Simulation summary

compound, space group, system, measured, method, result
YFe4Si2, Pnnm, -, -, r²SCAN, mean atomic volume 14.2 Å^3/atom
Y₂MoO₆, I4̄2m, -, -, G0W0 with the Bethe-Salpeter equation (from r2SCAN), lowest direct exciton energy (G0W0+BSE) 4.44 eV; calculated exciton binding energy included in the optical gap 1.63 eV
Ti₂N₂F, I4/mmm, -, -, r²SCAN, magnetization M 0.00 μ_B/atom
wurtzite-stannite CZSiS, -, -, "band gap = 3.04 eV (orthorhombic, wurtzite-derived)", HSE06, calculated VBM–CBM gap 2.64 eV
CaNi₄As₃, Pnma, "(201)-oriented surface, NM calculation", -, r²SCAN, work function φ 3.92 eV
Sc₂GaAs, Cmcm, -, -, r²SCAN, theoretical density 4.78 g/cm3; energy above the lowest-energy combination of other phases 8 meV per atom; energy of cohesion 4.57 eV per atom; density of states at the Fermi energy 0.43 per eV per atom
CdBe4Te5, I-4m2, -, -, r2SCAN+rVV10, mean atomic volume 24.6 Å^3/atom
LiSr2Cu2, Cmmm, -, -, r²SCAN, mean atomic volume 28.2 Å^3/atom
InSnF₃, Cm, -, -, r2SCAN+rVV10, B_0 11 GPa
Ti₅Fe₃, P4/mmm, (001)-oriented surface, -, r²SCAN, surface energy γ 1.74 J/m²
m-lithium zirconium oxide, -, -, "smallest direct gap = 5.5 eV (powder, UV-vis diffuse reflectance), density = 4.15 g/cm³", HSE06, calculated E_g^dir 5.60 eV; theoretical density 4.20 g/cm3; energy above the lowest-energy combination of other phases 9 meV per atom
CaV₄O₉, P4/n, -, -, r2SCAN+U+rVV10, B_0 67 GPa
Ti₅Bi₄, I4/m, -, -, r2SCAN+rVV10, mean atomic volume 23.5 Å^3/atom
Sr₂Ga₃, Cmcm, -, -, r²SCAN, B_0 39 GPa
SnGeO₄, Cmmm, -, -, r²SCAN, ΔH_f -1.79 eV per atom
ScCdIn₂, P4/mmm, (111)-oriented surface, -, r2SCAN+rVV10, surface energy γ 1.12 J/m²